DFT-PBE predicts that a film, in (110) orientation, of CdSe (cadmium selenide) (about 13 Å thick, with sulfur in place of the outermost selenium) has an ionization energy of 5.7 eV. LAK predicts that a (11-20)-oriented surface of RbAsF6 (rubidium hexafluoroarsenate) (R-3, rhombohedral) (7.6 Å thick) has an ionization energy of 10.1 eV. HSE06@PBE predicts that a (11-20)-oriented surface of Sr2OS (R-3m, rhombohedral) (4.0 Å thick) has an ionization energy of 5.0 eV. DFT-PBEsol predicts that a (100)-oriented surface of SrBiO2Cl (Cmcm, orthorhombic) (5.7 Å thick) has an ionization energy of 6.1 eV. DFT-HSE06 predicts that a sheet of WMo2S4Se2 has an ionization energy of 6.0 eV. DFT (LDA) gives a (110)-oriented surface of zinc-blende gallium(III) phosphide (3.9 Å thick) an ionization energy of 5.7 eV. Experiment gives the (110) surface of GaP (F-43m) an ionisation energy of 6.01 eV ((110) face). PBE+D3(BJ) predicts that a sheet of In4TeSeS2 (Cm) (1 layer) (remark: doubtful) has an ionization energy of 5.8 eV. PBE+D3 predicts that a (11-20)-oriented surface of InAl2Sb3 (P3m1, trigonal) (8.9 Å thick) has an ionization energy of 4.8 eV. HSE06@PBE predicts that the (11-20) surface of wurtzite CdS (P63mc) (8.4 Å film) has an ionization energy of 6.8 eV. In experiments on CdS (P63mc), the ionisation energy is 7.21 eV. DFT-PBE predicts that a (11-20)-oriented surface of SnGe2SeTe2 (P3m1, trigonal) (6.3 Å thick) has an ionization energy of 4.9 eV. DFT-PBEsol gives the (001) surface of Cu2S (P43212) (13.0 Å film) an ionization energy of 4.6 eV. DFT-PBEsol gives the (11-20) surface of MgZn3O4 (R3m) (4.8 Å film) an ionization energy of 5.7 eV. PBE+D3(BJ) predicts that a (100)-oriented surface of Si2CGe (Pmn2_1, orthorhombic) (9.9 Å thick) has an ionization energy of 4.7 eV. DFT-PBEsol gives a two-dimensional crystal of WMoS3Se (remark: doubtful) an ionization energy of 5.9 eV. DFT-PBE predicts that a (100)-oriented surface of trirutile magnesium tantalate (9.5 Å thick) has an ionization energy of 8.0 eV. HSE06@PBE gives a (010)-oriented surface of GaAlAs2 (Cm, monoclinic) (4.0 Å thick) an ionization energy of 5.8 eV. DFT-PBE gives the (100) surface of tetragonal LaOCl (P4/nmm) (10.3 Å film) an ionization energy of 5.6 eV. PBEsol+D3(BJ) predicts that a two-dimensional crystal of CdI2-type tin(IV) selenide (2 layers thick) has an ionization energy of 6.0 eV. optB88-vdW gives a sheet of 2H-SnS2 (P-3m1) (2 layers) an ionization energy of 6.9 eV. In the lab, SnS2 (P-3m1) shows an ionisation energy of 6.54 eV. DFT-PBEsol predicts that the (11-20) surface of SnGe (R-3m) (8.8 Å film, hydrogen-capped) has an ionization energy of 4.4 eV. DFT-PBE predicts that a (110)-oriented surface of ZnTe (zinc telluride) (F-43m, cubic) (13.1 Å thick) has an ionization energy of 5.2 eV. When it is measured, the ionisation energy is 5.75 eV ((110) face). DFT-HSE06 predicts that a two-dimensional crystal of WS2 (tungsten disulphide) (P6_3/mmc, hexagonal) (1L) has an ionization energy of 6.1 eV. Measurements on WS2 (R3m) find an ionisation energy of 5.74 eV (film, 1 layer). HSE06+D3(BJ) predicts that a two-dimensional crystal of δ-gallium(II) selenide (P6_3mc, hexagonal) (4 layers thick) has an ionization energy of 5.7 eV. Measurements on GaSe (P-6m2) find an ionisation energy of 5.4 eV (ultraviolet photoemission in ultrahigh vacuum). rSCAN gives a (010)-oriented surface of K4HfCS6 (Imm2, orthorhombic) (5.7 Å thick) an ionization energy of 4.2 eV.